DFT results

orthorhombic CuTe by rev-vdW-DF2 → volume 22.7 Å³/atom [measured: volume = 21.37 Å³/atom (diffraction)]
iron carbide (Fe7C3) (Pnma, no. 62) by r2SCAN+rVV10 → volume 9.0 Å³/atom [measured: volume = 9.31 Å³/atom (diffraction)]